Calculated properties

B33 HfPt in Cmcm, No. 63 by r2SCAN meta-GGA -> ΔV_ZP/V_static 0.20 % of volume, volume V at T = 300 K 18.79 A^3/atom, crystal density (300 K) 16.50 g cm⁻³, bulk modulus K_0 in the static approximation 186 GPa, bulk modulus (0 K) 184 GPa, bulk modulus (300 K) 181 GPa [measured: HfPt (Pm-3m): volume 16.85 Å³/atom (diffraction)]
hexagonal MoRu₇ in P6̄m2, No. 187 by r2SCAN meta-GGA -> ΔV_ZP/V_static 0.28 % of volume, volume V at T = 300 K 13.82 A^3/atom, crystal density (300 K) 12.07 g cm⁻³, bulk modulus K_0 in the static approximation 327 GPa, bulk modulus (0 K) 323 GPa, bulk modulus (300 K) 318 GPa